First-principles data

## Hf4NiAl (P4/mcc), (101) surface, 4.1 Å film
DFT (LDA) results
work function: 3.6 eV

## Zn$_{5}$SSe$_{4}$ (I$\bar{4}$), $\mathrm{Te_{Se}}$, 1 in 16
r2SCAN+D3(BJ) results
calculated widest gap near the Fermi level: 1.953 eV
calculated gap between filled and empty levels: 1.953 eV
lab value: ZnS0.2Se0.8 (P63mc): band gap 2.84 eV (nanostructure, UV-vis absorption edge)

## FeIr$_{4}$Rh$_{3}$ (C2/m), (010) face, 5.4 Å film
optB88-vdW results
work function: 4.8 eV

## ZnTe (P$\bar{1}$)
DFT-PBEsol results
volume: 33 Å³/atom
lab value: ZnTe (F-43m): volume 28.22 Å³/atom (diffraction)

## In$_{2}$Au$_{2}$Sn (P$\bar{3}$m1), (0001) face, 12.8 Å film
rev-vdW-DF2 results
remark: doubtful: it includes the strain energy of another functional's geometry
surface energy: 0.4 J/m2

## CrIr3 (P63/mmc), (0001) surface, 8.5 Å film
DFT (LDA) results
spin polarisation near the Fermi level: 10.32 %
largest spin moment on one atom: 1.648 μB

## In$_{6}$Ga$_{2}$PNAs$_{6}$ (P1)
AM05 results
remark: doubtful: it includes the strain energy of another functional's geometry
energy of mixing from In3GaNAs3 and In3GaPAs3 in the Cm structure: 6.878 meV/atom

## MnFe$_{3}$Co (Cm), (010) face, 7.9 Å film
DFT-PBEsol results
surface energy: 2.9 J/m2

## In$_{3}$Ga$_{2}$As$_{2}$Sb$_{3}$ (R3m), $\mathrm{Te_{As}}$ (next to 4 In), 1 in 8
DFT (LDA) results
remark: doubtful: it includes the strain energy of another functional's geometry
substitution energy: 0.3 eV

## Y$_{4}$ZnAl$_{3}$ (P4/mmm), (110) face, 5.0 Å film
HSEsol results
work function: 3.1 eV

## Ba$_{2}$Al (P$\bar{6}$2m), $\mathrm{Sn_{Al}}$ (3-fold site), 11.1% Sn
DFT-PBEsol results
density of states within about 0.4 eV of the Fermi level: 1.120 states/eV per atom

## Cd$_{4}$SSe$_{2}$Te (Amm2), $\mathrm{Te_{S}}^{0}$, 32-atom cell
DFT-HSE06 results
mean outward shift of the defect site's first shell of neighbours: 0.212 Å
largest shift of a host atom: 0.225 Å

## antiperovskite Sr$_{3}$NBi, $\mathrm{As_{N}}$, 1 in 7
DFT-PBEsol results
substitution energy: 0.6 eV

## MgGa$_{2}$HfO$_{6}$ (R3), $\mathrm{Va_{O}}^{0}$ (site 2 of 2), 40-atom cell
DFT-r2SCAN results
mean outward shift of the defect site's first shell of neighbours: -0.076 Å
largest shift of a host atom: 0.590 Å

## Ta2Mo3CrC6 (P3m1)
SCAN+rVV10 results
density of states within about 0.4 eV of the Fermi level: 0.423 states/eV per atom

## SrPt2SnAs (P21/m)
DFT-PBEsol results
energy of formation: -0.8 eV/atom

## Fe$_{4}$ZnGa (C2/m), (100) face, 10.5 Å film
HISS results
density of states within about 0.2 eV of the Fermi level: 0.217 states/eV per atom
spin polarisation near the Fermi level: 25.03 %
largest spin moment on one atom: 2.978 μB

## Co$_{2}$NiAg (P4mm), (110) face, 5.5 Å film
GAM results
remark: doubtful: it includes the strain energy of another functional's geometry
surface energy: 1.5 J/m2

## Ta$_{4}$Ga$_{2}$N (Pbam), (100) face, 3.6 Å film
DFT-PBEsol results
calculated band gap: 0.0 eV

## L12 Pt3Ag (Pm-3m), (311) surface, 3.6 Å film
DFT-HSE06 results
remark: doubtful: it includes the strain energy of another functional's geometry
surface energy: 1.6 J/m2

## In$_{2}$GeSTe$_{2}$ (I4mm)
DFT (LDA) results
density of states within about 0.4 eV of the Fermi level: 0.402 states/eV per atom

## Fr$_{5}$AuBr$_{4}$ (Fmmm), $\mathrm{S_{Br}}$ (site 2 of 2), 1 in 12
DFT-HSE06 results
remark: doubtful: the run may have ended in a false, metastable or unconverged electronic or spin state
mean distance from the doped site to its 6 nearest neighbours: 3.730 Å

## PtAu8Ag6 (R-3), neutral Ag-on-Au antisite (next to 6 Ag and 7 Au), 30-atom cell, from the pure elements
DFT (LDA) results
remark: doubtful: it includes the strain energy of another functional's geometry
defect formation energy: 0.0 eV

## Ge$_{2}$BiSb$_{3}$Te$_{8}$ (Cm)
PET-MAD-S 1.6 (machine-learned potential) results
remark: doubtful: it includes the strain energy of another functional's geometry
energy of mixing from GeSb2Te4 and GeBi2Te4 in the R3m structure: 0.056 meV/atom